{"compound": "Mg3Cd2ZnTe6", "space_group": "P-4m2", "system": "neutral Cd vacancy, 48-atom cell", "method": "PBEsol+D3", "remark": "doubtful", "net spin moment of the cell [μB]": 0.079, "largest spin moment on one atom [μB]": 0.036}
{"compound": "C11b MoGe2", "system": "substitutional nickel impurity at the germanium site, substituted fraction x = 1/18", "method": "DFT-HSE06", "remark": "doubtful: it includes the strain energy of another functional's geometry", "substitution energy [eV]": 1.6}
{"compound": "Al5P3As2", "space_group": "C2", "method": "DFT-r2SCAN", "lattice constant a [Å]": 12.42, "lattice constant b [Å]": 5.557, "lattice constant c [Å]": 8.784, "density [g/cm³]": 2.925, "mean distance to the nearest neighbour [Å]": 2.390, "β of the conventional cell [°]": 135.0}
{"compound": "Pt3Bi4Te2", "space_group": "No. 157", "method": "PET-OMat-S (machine-learned potential)", "remark": "without LO-TO splitting", "highest zone-center phonon [cm⁻¹]": 142}
{"compound": "HfRhSi", "system": "film, in (100) orientation,, thickness: approx. 13 Å", "method": "HISS", "density of states within about 0.2 eV of the Fermi level [states/eV per atom]": 0.367}
{"compound": "beta-GaSe", "space_group": "P63/mmc", "method": "RS-DDH", "theoretical widest gap near the Fermi level [eV]": 1.966, "theoretical gap between filled and empty levels [eV]": 1.966, "observed": "band gap = 2.0 eV"}
{"compound": "BaCoTe2O8", "space_group": "No. 12", "system": "(1 0 0) facet, 8.4 Å slab", "method": "r²SCAN+rVV10", "remark": "doubtful: it includes the strain energy of another functional's geometry", "surface energy [J/m²]": 0.5}
{"compound": "CdHgZn2Se4", "space_group": "No. 1", "system": "substitutional gallium impurity at the zinc site (site 2 of 2), substituted fraction x = 1/8", "method": "r²SCAN+rVV10+SOC", "remark": "doubtful: it includes the strain energy of another functional's geometry", "substitution energy [eV]": 1.2}
{"compound": "TiS3", "space_group": "No. 11", "system": "substitutional beryllium impurity at the sulfur site (site 3 of 3), substituted fraction x = 1/24", "method": "r²SCAN+rVV10", "remark": "doubtful: the moment doesn't fit the electron count, so bands are partly filled on this k-mesh", "net spin moment of the cell [μB]": 0.823, "largest spin moment on one atom [μB]": 0.292}
{"compound": "IrCo", "space_group": "R-3m", "system": "(0001) surface, 8.3 Å film", "method": "PET-OMat-S (machine-learned potential)", "surface energy [J/m²]": 1.8}
{"compound": "PtAu8Ag6", "space_group": "No. 148", "system": "neutral platinum-on-gold antisite (next to 5 Ag, 7 Au and 1 Pt), pure-element reservoirs, 30-atom supercell", "method": "r²SCAN+SOC", "remark": "doubtful: it includes the strain energy of another functional's geometry", "formation energy [eV]": 0.2}
{"compound": "KCrOsO6", "space_group": "No. 149", "system": "(11-20) facet, 5.1 Å slab", "method": "DFT-r2SCAN", "remark": "not the ground state", "mean distance to the nearest neighbour [Å]": 1.842, "distance between the film's outermost nuclei [Å]": 6.098, "shortest distance between two atoms [Å]": 1.573}